rhombohedral MgZnSi₂O₆ (space group R3) by rigid-ion Morse (force field) (remark: without LO-TO splitting) => highest zone-center phonon frequency 920 cm-1
hexagonal hafnium mononitride (HfN) (space group P6₃/mmc), (0001) in-plane biaxial strain of -3% by PET-MAD-S 1.6 (machine-learned potential) (remark: without LO-TO splitting) => highest zone-center phonon frequency 643 cm-1
Pb2BiTaO6 (space group P4/mmm) by MACE-MPA-0 (machine-learned potential) (remark: without LO-TO splitting) => highest zone-center phonon frequency 759 cm-1
tetragonal ordered AlP₀.₅As₀.₅ (space group P4̄m2) by r²SCAN (remark: without LO-TO splitting) => highest zone-center phonon frequency 448 cm-1
tetragonal CaZn₃O₄ (space group I4̄2m) by MACE-MPA-0 (machine-learned potential) (remark: without LO-TO splitting) => highest zone-center phonon frequency 468 cm-1
sphalerite (zinc sulphide) by PBE+D3 (remark: without LO-TO splitting) => highest zone-center phonon frequency 302 cm-1; vs measured: highest zone-centre phonon 277 cm⁻¹ (Raman scattering at room temperature)
zinc-blende gallium antimonide (space group F4̄3m), (001) in-plane biaxial strain of -2% by LDA (remark: without LO-TO splitting) => highest zone-center phonon frequency 239 cm-1; vs measured: unstrained GaSb (zinc blende, F-43m): highest zone-centre phonon 225.6 cm⁻¹ (Raman scattering)
monoclinic InGaBP₃ (space group Cm) by MACE-MPA-0 (machine-learned potential) (remark: without LO-TO splitting) => highest zone-center phonon frequency 527 cm-1
Rb3K3Ag2O2 (space group Pmmm) by MACE-MPA-0 (machine-learned potential) (remark: without LO-TO splitting) => highest zone-center phonon frequency 226 cm-1
MgPdF4 (space group Cmmm) by MACE-MPA-0 (machine-learned potential) (remark: without LO-TO splitting) => highest zone-center phonon frequency 483 cm-1
trigonal CdZnSSe (space group P3m1) by PW91 (remark: without LO-TO splitting) => highest zone-center phonon frequency 287 cm-1
ordered W₀.₅Mo₀.₅S₂, freestanding sheet by GFN1-xTB (tight binding) (remark: without LO-TO splitting) => highest zone-center phonon frequency 433 cm-1
trigonal CdPbSSe (space group P3m1) by MACE-MPA-0 (machine-learned potential) (remark: without LO-TO splitting) => highest zone-center phonon frequency 266 cm-1
tetragonal InLiO (space group P4/mmm) by PET-MAD-S 1.6 (machine-learned potential) (remark: without LO-TO splitting) => highest zone-center phonon frequency 364 cm-1
rhombohedral La₂NP (space group R3̄m), (0001) in-plane biaxial strain of -0.5% by PET-OMAD-S (machine-learned potential) (remark: without LO-TO splitting) => highest zone-center phonon frequency 400 cm-1
rhombohedral Mn₂Hg₂S₃Se (space group R3m) by MACE-MPA-0 (machine-learned potential) (remark: not the ground state; without LO-TO splitting) => highest zone-center phonon frequency 281 cm-1
tetragonal AlFeCo₂ (space group P4/mmm) by PET-OMat-S (machine-learned potential) (remark: without LO-TO splitting) => highest zone-center phonon frequency 363 cm-1
antiperovskite Ca3PbO (space group Pm-3m) by PBEsol (remark: without LO-TO splitting) => highest zone-center phonon frequency 287 cm-1
zinc-blende CdSe (space group F-43m), at 4 GPa by PET-OMAD-S (machine-learned potential) (remark: without LO-TO splitting) => highest zone-center phonon frequency 188 cm-1; vs measured: CdSe (zincblende, F-43m) at ambient pressure: zone-centre TO phonon 169 cm⁻¹ (300 K)
rhombohedral MnFePt₄Al₂ (space group R3̄m) by PET-OMat-S (machine-learned potential) (remark: without LO-TO splitting) => highest zone-center phonon frequency 265 cm-1
tetragonal Sr₂SnRuO₆ (space group I4/m) by MACE-MPA-0 (machine-learned potential) (remark: without LO-TO splitting) => highest zone-center phonon frequency 681 cm-1
trigonal LaIn₂N₃ (space group P3̄m1) by PET-OMAD-S (machine-learned potential) (remark: without LO-TO splitting) => highest zone-center phonon frequency 571 cm-1
rock-salt tantalum monocarbide (space group Fm3̄m), (001) in-plane biaxial strain of -2% by PBE (remark: without LO-TO splitting) => highest zone-center phonon frequency 606 cm-1
gallium(II) telluride (GaTe), freestanding sheet, both in-plane lattice constants changed by +1% by PET-MAD-S 1.6 (machine-learned potential) (remark: without LO-TO splitting) => highest zone-center phonon frequency 286 cm-1